LaNi3 [R-3m], (0001)-plane biaxial strain: +1%, cell clamped out of plane
functional: PBEsol
remark: doubtful
density of states N(E) averaged over approximately EF ± 0.4 eV: 0.843 states/eV per atom

ZrNbRu2Si2 [Pm], at 4 GPa
functional: r2SCAN
density of states N(E) averaged over approximately EF ± 0.4 eV: 0.562 states/eV per atom

ordered Hf0.375Ti0.625Si [Pmm2]
functional: LDA
density of states N(E) averaged over approximately EF ± 0.4 eV: 0.515 states/eV per atom

LiAlNbP3 [Ama2]
functional: PBEsol
remark: doubtful: the average over energy may be far from the value at the Fermi level itself, and can even change the other way
density of states N(E) averaged over approximately EF ± 0.4 eV: 0.326 states/eV per atom

TaVO5 [Cmmm]
functional: PBE
density of states N(E) averaged over approximately EF ± 0.4 eV: 0.163 states/eV per atom

TaW2MoS8 [Pmm2], [100]–[001] shear strain: +4.5%
functional: PBE
density of states N(E) averaged over approximately EF ± 0.4 eV: 0.212 states/eV per atom

ferrous chloride (FeCl2) [C2/m]
functional: optB86b-vdW
remark: not the ground state
density of states N(E) averaged over approximately EF ± 0.4 eV: 0.940 states/eV per atom
largest on-site spin moment: 3.475 μB
experimental value: FeCl2 (hexagonal, R-3m): ordered moment = 4.4 μB (for Fe, neutron diffraction)

HfVN2 [P-6]
functional: TPSS
density of states N(E) averaged over approximately EF ± 0.4 eV: 0.429 states/eV per atom

C14 Laves phase TiFe2 [P6_3/mmc]
functional: r2SCAN
remark: doubtful
density of states N(E) averaged over approximately EF ± 0.4 eV: 0.644 states/eV per atom
degree of spin polarisation around EF: -14.50 %
largest on-site spin moment: 2.400 μB
experimental value: ordered moment = 1.4 μB (for Fe, the largest, on the 6h site, at 4 K)

Ta3PbS6 [P6_3/mcm]
functional: PBEsol
density of states N(E) averaged over approximately EF ± 0.4 eV: 0.262 states/eV per atom

Ta2N2PCl [Pc], -2% equibiaxial strain in (010)
functional: PBE
density of states N(E) averaged over approximately EF ± 0.4 eV: 0.274 states/eV per atom
E_strained − E_unstrained: 10.84 meV atom⁻¹
mean in-plane stress σ∥ (positive = tensile): -6.026 GPa

Nb3TiO8 [C2/m], -4.5% equibiaxial strain in (001)
functional: PBE
density of states N(E) averaged over approximately EF ± 0.4 eV: 0.442 states/eV per atom
E_strained − E_unstrained: 37.38 meV atom⁻¹
mean in-plane stress σ∥ (positive = tensile): -11.45 GPa

alpha-diniobium carbide [Pnma], +2.25% equibiaxial strain in (001)
functional: PBE
density of states N(E) averaged over approximately EF ± 0.4 eV: 0.485 states/eV per atom

InB7N8 [Pmm2]
functional: TPSS
density of states N(E) averaged over approximately EF ± 0.4 eV: 0.043 states/eV per atom

ZrTa5C6 [P-3m1], -3% equibiaxial strain in (0001)
functional: r2SCAN
density of states N(E) averaged over approximately EF ± 0.4 eV: 0.281 states/eV per atom
E_strained − E_unstrained: 43.19 meV atom⁻¹
mean in-plane stress σ∥ (positive = tensile): -20.76 GPa

Co3NiSi8 [I4/mmm]
functional: PBE
density of states N(E) averaged over approximately EF ± 0.4 eV: 0.262 states/eV per atom

ZrPt6Si6 [P6/mmm]
functional: TPSS
density of states N(E) averaged over approximately EF ± 0.4 eV: 0.491 states/eV per atom

TaMo3S8 [P-6m2], +1.5% uniaxial strain along [0001]
functional: r²SCAN+D3(BJ)
density of states N(E) averaged over approximately EF ± 0.4 eV: 0.165 states/eV per atom
E_strained − E_unstrained: 0.637 meV atom⁻¹
uniaxial stress σ (positive in tension): 0.712 GPa

W3MoGeSi7 [Imm2]
functional: PBE
density of states N(E) averaged over approximately EF ± 0.4 eV: 0.143 states/eV per atom

ReSnS2Te2 [Imm2], +1% biaxial strain in the (100) plane
functional: PBEsol
density of states N(E) averaged over approximately EF ± 0.4 eV: 0.394 states/eV per atom
E_strained − E_unstrained: 0.751 meV atom⁻¹
mean in-plane stress σ∥ (positive = tensile): 0.480 GPa

Co3Pd2 [I4/mmm], FM state
functional: PBEsol
density of states N(E) averaged over approximately EF ± 0.4 eV: 1.086 states/eV per atom
degree of spin polarisation around EF: -65.40 %
largest on-site spin moment: 1.871 μB

ThCr2Si2-type LaCo2P2 [I4/mmm], FM state
functional: r2SCAN
density of states N(E) averaged over approximately EF ± 0.4 eV: 0.625 states/eV per atom
degree of spin polarisation around EF: 26.33 %
largest on-site spin moment: 0.577 μB
experimental value: LaCo2P2 (I4/mmm): ordered moment = 0.46 μB (single crystal, for Co, 2 K, spontaneous magnetisation per Co)

Pb2Si4C3Ge3 [P3m1]
functional: LDA
density of states N(E) averaged over approximately EF ± 0.4 eV: 0.203 states/eV per atom

Hf5SnN6 [C2/m], -1.2% equibiaxial strain in (010)
functional: PBEsol
density of states N(E) averaged over approximately EF ± 0.4 eV: 0.291 states/eV per atom
E_strained − E_unstrained: 4.611 meV atom⁻¹
mean in-plane stress σ∥ (positive = tensile): -5.009 GPa